{"compound": "MgSnN2 (magnesium tin nitride)", "space_group": "R3m", "method": "mBJ+SOC", "computed band gap [eV]": 0.67, "measured": "MgSnN2 (alloy, Fm-3m): band gap = 2.3 eV"}
{"compound": "V2LuLaO8", "space_group": "I-4m2", "method": "GGA-PBEsol", "computed band gap [eV]": 2.91}
{"compound": "SnZnSe3", "space_group": "R-3", "method": "HISS", "computed band gap [eV]": 1.43}
{"compound": "HgNa2Rb2P2", "space_group": "R-3m", "method": "GGA-PBEsol", "computed band gap [eV]": 0.86}